At the HSE06 level, K2Mg3SiP4 (Ibam) shows a calculated least direct gap of 2.38 eV, a density of 2.05 g/cm³ and an energy above competing phases of 9 meV/atom.
According to HSE06, Ag<sub>2</sub>GeS<sub>3</sub> (Cmc2<sub>1</sub>) has a calculated least direct gap of 1.86 eV, a density of 4.69 g/cm³ and an energy above competing phases of -8 meV/atom. As measured, it has a smallest direct gap of 2.13 eV (powder, UV-vis diffuse reflectance) and a density of 4.828 g/cm³ (orthorhombic, calculated from lattice parameters, X-ray).
According to HSE06, HfCa<sub>4</sub>N<sub>4</sub> (P-1) has a calculated least direct gap of 2.27 eV, a density of 4.34 g/cm³ and an energy above competing phases of -13 meV/atom.
At the r2SCAN+rVV10 level, Ga<sub>2</sub>Mn<sub>2</sub>S<sub>5</sub> (P-3m1) shows a calculated least direct gap of 1.02 eV. Experiment gives it a smallest direct gap of 1.92 eV (powder, diffuse reflectance).
At the HSE06 level, MgGeTeO<sub>6</sub> (P4<sub>2</sub>nm) shows a calculated least direct gap of 3.17 eV.
At the HSE06 level, stranskiite (CuZn<sub>2</sub>As<sub>2</sub>O<sub>8</sub>) shows a calculated least direct gap of 4.08 eV, a density of 4.93 g/cm³ and an energy above competing phases of -5 meV/atom. Measurements on it find a density of 5.23 g/cm³ (stranskiite).
At the HSE06 level, In<sub>2</sub>CuSe<sub>3</sub>Br (Cm) shows a calculated least direct gap of 1.23 eV and a calculated band gap with spin-orbit coupling of 1.18 eV.
At the HSE06 level, BiLa<sub>3</sub>O<sub>7</sub> (Cmcm) shows a calculated least direct gap of 3.02 eV.